| Compound | Space group | Method | V/N [Å³/atom] | lab value |
|---|---|---|---|---|
| ε-CoSi | - | revPBE | 11.0 | - |
| cubic Nb3Au | Pm-3n, no. 223 | rev-vdW-DF2 | 17.7 | volume 17.73 Å³/atom (diffraction) |